DFT results

## Mg3Hg2STe4 (space group R3m), +3% uniaxial strain along [1-100]
LAK results
calculated smallest direct gap: 0.681 eV

## Ag2Cu4Al (space group Imm2)
DFT-PBEsol results
density of states within about 0.2 eV of the Fermi level: 0.280 states/eV per atom

## Pd2CuSn (space group P4/mmm), using the Pd2AgSn cell parameters
DFT-PBEsol results
density of states within about 0.2 eV of the Fermi level: 0.629 states/eV per atom

## V4NO (space group I4_1md)
PBEsol+DMFT results
largest lasting moment of a d shell in the paramagnet: 0.228 μB
largest instantaneous moment of a d shell: 1.847 μB
mass enhancement of the quasiparticles: 1.355

## ScSCl (space group Pmmn)
rev-vdW-DF2 results
calculated band gap: 1.92 eV

## Cu3AgAl3 (space group R3)
EAM (force field) results
energy relative to the P1 order with 50% unlike pairs: 0.514 meV/atom

## Pb3CdSnS5 (space group R3m)
r2SCANh results
calculated band gap: 0.94 eV

## HgSiS (space group P3m1)
r2SCAN+rVV10 results
bulk modulus: 27 GPa

## CoFe (space group P-3m1)
DFT (LDA) results
remark: not the ground state
net moment: 1.78 μB per atom
expt.: CoFe (Pm-3m): saturation moment per atom = 2.5 μB (0 K)

## PdCu2Sn4 (space group C2/m)
optPBE-vdW results
density of states within about 0.2 eV of the Fermi level: 0.355 states/eV per atom

## Mg2Ga (space group P-62c), under 4 GPa
OFR2 results
volume: 18.0 Å³ per atom
expt.: Mg2Ga (P-62c) at ambient pressure: volume = 20.15 Å³/atom (diffraction)

## Ta3O8 (space group Pmma), +1.5% uniaxial strain parallel to [010]
DFT-r2SCAN results
lattice constant a: 16.83 Å
lattice constant b: 3.942 Å
lattice constant c: 9.019 Å
density: 7.449 g/cm³
mean distance to the nearest neighbour: 1.957 Å
shortest distance from O to its first shell of neighbours: 1.892 Å
expt.: Ta3O8 (Pmma): a = 16.702, b = 3.84, c = 8.929 Å (diffraction, on the paper's own axes)

## PbGe4Se5 (space group Immm)
DFT-r2SCAN results
density: 6.240 g/cm³
mean distance to the nearest neighbour: 2.781 Å
lattice constant a: 4.036 Å
lattice constant b: 5.762 Å
lattice constant c: 20.43 Å
mean distance from the Pb site to its 6 nearest neighbours: 2.988 Å

## BaW2O6 (space group P-31m)
DFT-PBEsol results
energy of formation: -2.32 eV per atom

## MnF6 (space group R-3)
DFT (LDA) results
calculated band gap: 0.00 eV

## Pt2Ag5Au5 (space group Pmmm), -2% uniaxial strain along [010]
MACE-MPA-0 (machine-learned potential) results
volume: 17.4 Å³ per atom

## Mo4GaGeC2 (space group P-6m2)
TM results
density of states within about 0.2 eV of the Fermi level: 0.534 states/eV per atom

## Mg3Zn4Te7 (space group Cm)
DFT (LDA) results
calculated band gap: 1.55 eV

## GdY3Al4O12 (space group Pm)
DFT-r2SCAN results
net moment: 0.35 μB per atom

## NbSnS2Se2 (space group C2/m)
r2SCAN+D3(BJ) results
energy of formation: -0.75 eV per atom

## Bi6O8Te (space group R-3)
DFT-HSE06 results
onset of strong absorption (10 per μm): 2.945 eV
reflectance at 589 nm: 21.66 %
refractive index at 589 nm: 2.741
extinction coefficient at 589 nm: 0.000
refractive index at 193 nm: 1.801
extinction coefficient at 193 nm: 1.542

## Nb2WCo5 (space group Imm2)
DFT-PBEsol results
volume: 12.4 Å³ per atom

## Ag3Cu3Ga2 (space group Pmmm)
DFT-r2SCAN results
lattice constant a: 3.801 Å
lattice constant b: 3.967 Å
lattice constant c: 7.730 Å
density: 9.313 g/cm³
mean distance to the nearest neighbour: 2.675 Å

## Li2CdSiSe2Te2 (space group Fmm2)
r2SCAN50 results
volume: 26.4 Å³ per atom